{"compound": "O2 Rb1 Sc1", "space_group": "P6_3/mmc, No. 194", "method": "PET-MAD-S 1.6 (machine-learned potential)", "mean atomic volume [Å³ per atom]": 14.7, "experimental value": "volume 14.63 Å³/atom (diffraction)"}
{"compound": "P1 W1", "space_group": "P-6m2, No. 187", "method": "r2SCAN+SOC", "mean atomic volume [Å³ per atom]": 14.4, "experimental value": "P1 W1 (Pnma): volume 14.39 Å³/atom (diffraction)"}
{"compound": "GeSi3O8", "space_group": "R3m", "method": "DFT (LDA)", "mean atomic volume [Å³ per atom]": 17.7}
{"compound": "cubic BaTiO3", "space_group": "Pm-3m", "system": "-3% biaxial strain in the (110) plane", "method": "CHGNet 0.3.0 (machine-learned potential)", "mean atomic volume [Å³ per atom]": 12.7, "experimental value": "unstrained BaTiO3 (Pm-3m): volume 12.86 Å³/atom (diffraction)"}
{"compound": "Bi1 Te4 V1", "space_group": "P-6m2, No. 187", "method": "PBE+D3(BJ)", "mean atomic volume [Å³ per atom]": 26.8}
{"compound": "MgHgCl4", "space_group": "P-4m2", "system": "at 4 GPa", "method": "r2SCAN+D4", "mean atomic volume [Å³ per atom]": 22.1}
{"compound": "Se2 Sn3 Te1", "space_group": "I4/mmm, No. 139", "system": "ε_biax = -1% in the (100) plane", "method": "DFT-PBEsol", "mean atomic volume [Å³ per atom]": 27.7}
{"compound": "Al1 B1 P2", "space_group": "P-6m2, No. 187", "method": "vdW-DF-C09", "mean atomic volume [Å³ per atom]": 19.9}
{"compound": "rutile NiF2", "space_group": "P42/mnm", "method": "MACE-MPA-0 (machine-learned potential)", "mean atomic volume [Å³ per atom]": 11.3, "experimental value": "volume 11.12 Å³/atom (diffraction)"}
{"compound": "Cd4 Se1 Te5 Zn2", "space_group": "Pmm2, No. 25", "system": "ε_biax = +0.8% in the (010) plane", "method": "SevenNet-0+D3(BJ) (machine-learned potential)", "mean atomic volume [Å³ per atom]": 31.6}
{"compound": "Al2 In1 O8 Sc1 Sn2", "space_group": "Pm, No. 6", "system": "at 3 GPa", "method": "PET-OMat-S (machine-learned potential)", "mean atomic volume [Å³ per atom]": 12.5}
{"compound": "Sc2InN3", "space_group": "C2/m", "system": "C2/m order with 44% unlike pairs", "method": "PET-OMat-S+D3(BJ) (machine-learned potential)", "mean atomic volume [Å³ per atom]": 11.7}